SiBiTe3, neutral Te-on-Bi antisite in a sheet, 30-atom host supercell / HSE06+SOC / theoretical width of the largest electronic gap close to EF: 0.726 eV
WO3 (space group P4/nmm), Re substituting for W, 1 in 8 / LAK / theoretical width of the largest electronic gap close to EF: 0.951 eV / theoretical HOMO-LUMO gap: 0.000 eV [observed: undoped WO3 (γ, monoclinic I): band gap = 2.6 eV (298 K)]
CaGa2O4 (space group Fd-3m), neutral Ca vacancy, 28-atom cell / DD-RSH-CAM (remark: doubtful) / theoretical width of the largest electronic gap close to EF: 3.431 eV
TiO2-II (space group Pbcn), Cu substituting for Ti, 1 in 8 / HSE06 / theoretical width of the largest electronic gap close to EF: 2.084 eV / theoretical HOMO-LUMO gap: 0.733 eV / M_tot per cell: 1 Bohr magnetons / largest atomic spin magnetic moment: 0.493 Bohr magnetons [observed: TiO2 (Pbcn): band gap = 3.18 eV (powder, nanostructure, valence-loss EELS and UV-VIS diffuse reflectance)]
CsCr5S8 (space group C2/m), neutral Cr vacancy (site 3 of 3), 28-atom cell / r2SCANh (remark: not the ground state; doubtful) / theoretical width of the largest electronic gap close to EF: 0.827 eV / theoretical HOMO-LUMO gap: 0.287 eV
orthorhombic tin zinc oxide (Sn7ZnO8) (space group No. 38), Al substituting for Sn (site 2 of 5), 1 out of 14 / r2SCAN+rVV10 / theoretical width of the largest electronic gap close to EF: 0.497 eV / theoretical HOMO-LUMO gap: 0.000 eV
orthorhombic strontium hafnium oxide (SrHfO3) (space group No. 63) / HSE06 / theoretical width of the largest electronic gap close to EF: 5.595 eV / theoretical HOMO-LUMO gap: 5.595 eV [observed: SrHfO3 (cubic perovskite, Pm-3m): band gap = 6.1 eV]
GeS2 (space group I-42d), Se substituting for S, 1 in 32 / HISS / theoretical width of the largest electronic gap close to EF: 4.161 eV / theoretical HOMO-LUMO gap: 4.161 eV [observed: undoped GeS2 (amorphous): optical gap = 3.15 eV]
trigonal ordered Cd0.625Zn0.375Se (space group No. 156), neutral Se-site vacancy (site 4 of 8), 48-atom host supercell / vdW-DF2 / theoretical width of the largest electronic gap close to EF: 0.765 eV / theoretical HOMO-LUMO gap: 0.765 eV
trigonal magnesium fluorotitanate (MgTiF6) (space group No. 163), Bi substituting for Ti, 1 out of 6 / HSE12 / theoretical width of the largest electronic gap close to EF: 2.704 eV / theoretical HOMO-LUMO gap: 2.024 eV / M_tot per cell: 1 Bohr magnetons / largest atomic spin magnetic moment: 0.286 Bohr magnetons
Cu2TlInS4 (space group I-4), Si substituting for Tl, 1 in 4 / HSE06 / theoretical width of the largest electronic gap close to EF: 0.624 eV / theoretical HOMO-LUMO gap: 0.000 eV
orthorhombic ordered Cd0.125Zn0.875O (space group No. 38), Ni substituting for Zn (site 1 of 4), 1 out of 14 / M05 / theoretical width of the largest electronic gap close to EF: 2.874 eV / theoretical HOMO-LUMO gap: 2.874 eV / M_tot per cell: 2 Bohr magnetons / largest atomic spin magnetic moment: 1.677 Bohr magnetons
4H-SnS2 (space group P63mc), Pd substituting for Sn, 1 in 8 / r2SCAN+rVV10 / theoretical width of the largest electronic gap close to EF: 1.185 eV / theoretical HOMO-LUMO gap: 1.185 eV [observed: undoped SnS2 (4-layer polytype, P63mc): band gap = 2.22 eV (optical absorption)]
Ba3Ti2PbO9 (space group P-3m1), neutral O vacancy (next to 1 Pb and 1 Ti), 30-atom cell / AM05 / theoretical width of the largest electronic gap close to EF: 2.262 eV / theoretical HOMO-LUMO gap: 2.262 eV
orthorhombic ordered PbS0.75Se0.25 (space group No. 65), neutral Pb-site vacancy (site 2 of 4), 32-atom host supercell / PBEsol / theoretical width of the largest electronic gap close to EF: 0.327 eV / theoretical HOMO-LUMO gap: 0.000 eV
O1-nickel(IV) oxide, Cr substituting for Ni, 1 out of 9 / HSE12s / theoretical width of the largest electronic gap close to EF: 2.150 eV / theoretical HOMO-LUMO gap: 2.150 eV / M_tot per cell: 2 Bohr magnetons / largest atomic spin magnetic moment: 1.818 Bohr magnetons